Within LDA, HfVN2 (P-6m2) (under biaxial strain of +2.4% in the (0001) plane) is found to have a volume of 10 Å^3/atom.
cubic RbPbBr3 was studied in GLLB-SC, where its CBM effective mass equals 0.25 mₑ.
Fe5Co4Pd (P4/mmm) was studied in GGA-PBEsol, where its density of states within about 0.2 eV of the Fermi energy equals 0.702 states/eV per atom, its spin polarization around the Fermi energy equals -55.92 % and its max. atomic spin moment ms equals 2.908 μB.
Within SevenNet-l3i5 (machine-learned potential), RuCoSi4 (R-3m) is found to have a c11 of 169.7 GPa, a c12 of 137.2 GPa, a c13 of 149.1 GPa, a c33 of 225.1 GPa and a c44 of 56.54 GPa.
MgScGaSnN4 (Pm) was studied in GGA-PBEsol, where its minimum distance from N to its nearest neighbors equals 1.939 Å and its longest N bond length in the first coordination shell equals 2.115 Å.
NaTiV2O6 (Cm) was studied in rev-vdW-DF2, where its total magnetic moment per atom equals 0.3 Bohr magnetons per atom.
γ-Li3PO4 was studied in HSE06, where its computed minimum direct energy gap equals 7.815 eV. In the lab, it shows an optical gap of 8.16 eV (single crystal, 293 K, optical absorption edge at K = 100 cm-1).
Within HSE06@PBE, Cd2HgZn3Te6 (P3m1) is found to have a computed minimum direct energy gap of 1.170 eV.